When YLuTaAsO8 (I-4m2) is calculated with HSE, the calculated electronic band gap is 5.88 eV.
We ran HSEsol on Cd4SnS5 (I4/mmm) and found that its calculated electronic band gap is 0.00 eV.
In experiments on Pb2SnSe3 (alloy, Fm-3m), the band gap is 0.1 eV (film, doped, 2 K, infrared Landau-level magneto-spectroscopy). We ran GGA-PBEsol on Pb2SnSe3 (Immm) and found that its calculated electronic band gap is 0.00 eV.
When BaMg2As2 (Fddd) is calculated with HLE17, the calculated electronic band gap is 1.56 eV.
When Hf2ZrN (Cmmm) (+1.2% uniaxial strain along [010]) is calculated with r²SCAN, the calculated electronic band gap is 0.00 eV.
When Ag3In (I4/mmm) is calculated with GGA-PBEsol, the calculated electronic band gap is 0.00 eV.
We ran LDA on titanium(III) sulfide (R-3m) and found that its calculated electronic band gap is 0.00 eV.
When TaCo3 (Pmmn) is calculated with PBEsol+SOC, the calculated electronic band gap is 0.00 eV.
When HgCdSe2 (R3m) is calculated with HSE, the calculated electronic band gap is 0.48 eV.
We ran HSE on Mo4Ni3 (P6/mmm) and found that its calculated electronic band gap is 0.00 eV.
We ran HSE on Ge3Se4O2 (P1) (+2.4% (010) biaxial strain, out-of-plane dimension fixed) and found that its calculated electronic band gap is 2.11 eV.
We ran BEEF-vdW on MgPbSn2Te4 (P2/m) and found that its calculated electronic band gap is 0.15 eV.
We ran HSE on W2GaSi3 (P4mm) and found that its calculated electronic band gap is 0.00 eV.
We ran LDA on Ni4Sn5Ge3 (P-43m) (+2.4% axial strain in the [001] direction) and found that its calculated electronic band gap is 0.00 eV.
When ZnRhF6 (R-3) (+1.6% biaxial strain in the (0001) plane) is calculated with HSE, the calculated electronic band gap is 2.17 eV.
When RhZnCu4 (F-43m) (fixed RhAuCu4 cell) is calculated with HSE, the calculated electronic band gap is 0.00 eV.
When MgCd2S2Te (P3m1) (+1.5% (0001) biaxial strain) is calculated with DSH, the calculated electronic band gap is 1.57 eV.
When TiSnS2Se2 (P1) is calculated with TASK, the calculated electronic band gap is 0.00 eV.
We ran LDA (VWN) on NaBaHgAs (F-43m) and found that its calculated electronic band gap is 0.72 eV.
We ran HSEsol on In4NAs3 (Amm2) and found that its calculated electronic band gap is 0.00 eV.
Experimentally, Bi2Te1.5S1.5 (alloy, R-3m) has a band gap of 0.2 eV (ARPES at 10-80 K). When Bi4Te3S3 (Pmn21) is calculated with optB86b-vdW, the calculated electronic band gap is 0.71 eV.
When HgZnTe2 (P-4m2) (+1.5% (001) biaxial strain) is calculated with HSE, the calculated electronic band gap is 0.90 eV.
We ran BEEF-vdW on ZrRuNiGa (F-43m) and found that its calculated electronic band gap is 0.00 eV.
We ran HSE on NiAs-type TiAs (P63/mmc) (+1.5% shear strain between [11-20] and [1-100]) and found that its calculated electronic band gap is 0.00 eV.